With DFT (LDA), we obtain for C$_{18}$Br$_{6}$ (Fdd2) (pressurized to 3 GPa) a mean atomic volume of 15.7 Å^3/atom. Experiment gives C18Br6 (Fdd2) at ambient pressure a volume of 19.28 Å³/atom (150 K, diffraction).

Calculations on marcasite-type iron diselenide (Pnnm) with MACE-MPA-0 (machine-learned potential) yield a lowest ω$_{opt}$(Γ) (< 0 if imaginary) of 113.1 1/cm.

With DFT (r2SCAN), we obtain for stannite silver zinc tin sulfide a median photon energy of the optical transitions of 5.409 eV.

With optB86b-vdW, we obtain for Zn$_{3}$Au$_{8}$ (C2/m) a near-Fermi-level density of states (DOS, window half-width ≈ 0.4 eV) of 0.261 states/eV per atom.